rubidium iridium bismuth oxide RbIrBiO₆ (space group P312, No. 149); MACE-MPA-0 (machine-learned potential); ΔEf: -1.1 eV/atom
strontium cobalt palladium oxide SrCoPdO₆ (space group P3̄1m, No. 162); HSE06; largest single-site spin moment (m_max): 1.217 μ_B
cobalt ruthenium bromide CoRuBr₆ (space group C2/m, No. 12); r²SCAN+rVV10; net magnetization: 0.6 Bohr magnetons per atom
indium fluoride InF₃ (space group R3̄c, No. 167); PBEsol; theoretical Eg^dir: 4.267 eV; vs observed: band gap = 8.2 eV
intermetallic NbAg₅ (space group P4/mmm, No. 123); MACE-MPA-0 (machine-learned potential); lowest zone-center optical phonon frequency (negative if imaginary): 46.56 cm^-1
Fe₂P₂O₇ (space group C2/m, No. 12), uniaxial [010] strain of +0.5%; TPSS; net magnetization: 0.7 Bohr magnetons per atom
BaRhO6I (space group P312); PBEsol; C44: 36.44 GPa; Voigt-Reuss-Hill Poisson ratio ν_VRH: 0.323; polycrystalline longitudinal elastic wave velocity vl: 5.168 km s⁻¹; speed of sound (shear waves, polycrystal): 2.643 km s⁻¹; elastic Debye temperature θD: 353.3 K
hexagonal C40 TiSi₂, -2% isotropic strain within the (101̄0) plane; HSE06; DOS near EF (about ±0.2 eV): 0.303 states/eV per atom; E_strained − E_unstrained: 15.29 meV per atom; average of the two in-plane principal stresses (tension taken as positive): -9.270 GPa
C6H4BrNO3 (space group P21/c), at 3 GPa; MACE-MPA-0+D3(BJ) (machine-learned potential); V/N: 11 Å^3/atom; vs observed: C6H4BrNO3 (P21/c) at ambient pressure: volume = 12.58 Å³/atom (293 K, diffraction)
Ga₂AlB₂P₅ (space group R3m, No. 160), R3m atomic arrangement with 43% mixed pairs; PBEsol; energy measured from that of the R3m ordering with an unlike-pair fraction of 14%: 11.49 meV per atom
intermetallic Zn₂La (space group Fd3̄m, No. 227); WC (remark: doubtful: the average over energy may be far from the value at the Fermi level itself, and can even change the other way); DOS near EF (about ±0.2 eV): 0.460 states/eV per atom
Ru2CoNiSi4 (space group Cmmm), +1.5% biaxial strain in the (010) plane; LDA (remark: doubtful: the average over energy may be far from the value at the Fermi level itself, and can even change the other way); DOS near EF (about ±0.2 eV): 0.653 states/eV per atom
Sn₄C₂AsSe (space group P6̄m2, No. 187); LDA (remark: doubtful: it includes the strain energy of another functional's geometry); ΔEf: 0.6 eV/atom
In2B2Al3P7 (space group R3m); r2SCAN; hole effective mass mh* harmonically averaged over directions: 0.317 mₑ
TaMoAsP (space group Imm2); optPBE-vdW; DOS near EF (about ±0.2 eV): 0.406 states/eV per atom; average electron speed at the Fermi level: 4.521 10⁵ m/s
KAg2PS4 (space group I-42m); PET-OMat-S (machine-learned potential); V/N: 23 Å^3/atom; vs observed: volume = 22.56 Å³/atom (diffraction)
C18H10F2N2O4 (space group P-1), at 1 GPa; r²SCAN+rVV10; V/N: 9 Å^3/atom; vs observed: C18H10F2N2O4 (P-1) at ambient pressure: volume = 10.92 Å³/atom (293 K, diffraction)
BaSi₇P₁₀ (space group P1, No. 1), -1.6% isotropic strain within the (001) plane; r2SCAN; V/N: 20 Å^3/atom
intermetallic Cr₂Co₃Cu (space group P4/mmm, No. 123); SevenNet-0 (machine-learned potential); lowest zone-center optical phonon frequency (negative if imaginary): 80.83 cm^-1
B2 BaS, under 3 GPa pressure; r2SCAN; electron effective mass: 0.37 mₑ
barium lead telluride Ba₂PbTe₃ (space group P3̄m1, No. 164), +2% biaxial strain parallel to (0001), zero out-of-plane strain; TPSS; hole effective mass mh* harmonically averaged over directions: 1.167 mₑ
lead cadmium tin telluride Pb₂CdSnTe₄ (space group R3̄m, No. 166); HISS; theoretical Eg^dir: 1.021 eV; hole effective mass mh* harmonically averaged over directions: 0.209 mₑ
hafnium titanium molybdenum silicide HfTiMo₂Si₄ (space group Pmm2, No. 25), under 4.5 GPa pressure; r2SCAN; DOS near EF (about ±0.2 eV): 0.406 states/eV per atom
titanium indium nitride Ti₆In₂N (space group P3̄m1, No. 164); PBEsol; lowest zone-center optical phonon frequency (negative if imaginary): 84.51 cm^-1